AlGaAs2 (#31)
functional: r2SCAN0
calculated E_gap: 2.7 eV

ScCu2AlO4 (#164), on the lattice of ScCu2GaO4
functional: HSE06
calculated E_gap: 3.1 eV

AlBAs2 (#38)
functional: LDA
calculated E_gap: 0.0 eV

WCrTe4 (#187)
functional: LDA
calculated E_gap: 0.0 eV

SiCO4 (#3), +1.5% biaxial strain in the (001) plane
functional: HSE06@PBE
calculated E_gap: 8.5 eV

rock-salt AgCl, +3% biaxial strain in the (110) plane
functional: HSE06@PBE
calculated E_gap: 2.2 eV
observed: unstrained AgCl (Fm-3m): band gap 3.25 eV (indirect)

MoTiCN (#6)
functional: HSEsol
calculated E_gap: 0.0 eV

WPO5 (#62)
functional: MS2
calculated E_gap: 0.0 eV

CuSbS2 (Pnma)
functional: PBE+D3(BJ)
calculated E_gap: 0.7 eV
observed: band gap 1.5 eV (approximate)

YSc4GaN6 (#99)
functional: LAK
calculated E_gap: 0.6 eV

BaCaTi2O6 (P4/mmm), P4/mmm order with 67% unlike pairs
functional: PBE0
calculated E_gap: 3.9 eV

CdS (#186), on the lattice of CdSe
functional: rVV10
calculated E_gap: 0.5 eV
observed: unstrained CdS (wurtzite, P63mc): band gap 2.42 eV (at Γ)

Mg3Cd3Zn2S8 (#12)
functional: GLLB-SC
calculated E_gap: 1.8 eV

Ce4AuPdCu2 (Pmmm), at 4 GPa
functional: PBE
calculated E_gap: 0.0 eV

YCu4Al8 (#139)
functional: rev-vdW-DF2
calculated E_gap: 0.0 eV

GeSi2O6 (#21), +1.6% biaxial strain in the (010) plane
functional: HSE06@PBE
calculated E_gap: 6.3 eV

MnTe (Fm-3m), +1.5% biaxial strain in the (111) plane, other dimensions held
functional: r²SCAN
remark: not the ground state
calculated E_gap: 0.0 eV
observed: unstrained MnTe (hexagonal, P63/mmc): optical gap 1.25 eV (300 K, optical absorption and reflection)

Mg4TiN4 (#215), on the lattice of Mg4ZrN4
functional: GW (G₀W₀@PBE)
calculated E_gap: 2.9 eV

skutterudite CoAs3, +4.5% shear strain between [001] and [110]
functional: PBE
calculated E_gap: 0.0 eV
observed: unstrained CoAs3 (skutterudite, Im-3): band gap 0.25 eV (approximate)

K2PbSiTe4 (#12)
functional: PBE
calculated E_gap: 0.0 eV

HfTiO4 (#7)
functional: LDA+U
calculated E_gap: 3.1 eV
observed: HfTiO4 (orthorhombic, Pbcn): optical gap 3.42 eV (film, annealed, indirect allowed transition, XPS Hf:Ti 0.38:0.62, optical absorption)

CoPdSi4 (#166)
functional: PBE
calculated E_gap: 0.0 eV

2H-AlP, -3.6% biaxial strain in the (11-20) plane, other dimensions held
functional: GW (G₀W₀@LDA)
calculated E_gap: 2.3 eV
observed: unstrained AlP (zincblende, F-43m): band gap 2.41 eV (300 K, indirect)

B2NP (#160), +2% biaxial strain in the (0001) plane
functional: GW (G₀W₀@PBE)
calculated E_gap: 1.4 eV

tetragonal K2SnBr6 (P4/mnc), -2.4% biaxial strain in the (001) plane
functional: PBE
calculated E_gap: 1.6 eV

MgZn3O4 (I-42m), +2.4% biaxial strain in the (001) plane, other dimensions held
functional: PBE0@PBE
calculated E_gap: 3.6 eV
observed: MgZn3O4 (alloy, P63mc): band gap 3.83 eV (film, optical absorption)

Au7Ag (#47), +1.5% uniaxial strain along [001]
functional: PW91
calculated E_gap: 0.0 eV

YGa4N5 (#12)
functional: r2SCANh
calculated E_gap: 2.6 eV

InSbSeTe2, nanosheet
functional: HSE06
calculated E_gap: 1.1 eV

ScLuO3 (#156), -3% uniaxial strain along [1-100]
functional: HSE06
calculated E_gap: 5.5 eV

paraelectric LiNbO3, at 6 GPa
functional: HSE06@PBE
calculated E_gap: 4.6 eV
observed: LiNbO3 (R3c) at ambient pressure: band gap 4.0 eV (approximate value)

TaCoSi2 (#47)
functional: PBE
remark: doubtful: it relaxed to a cell whose proportions differ from the given one's by over 8%
calculated E_gap: 0.0 eV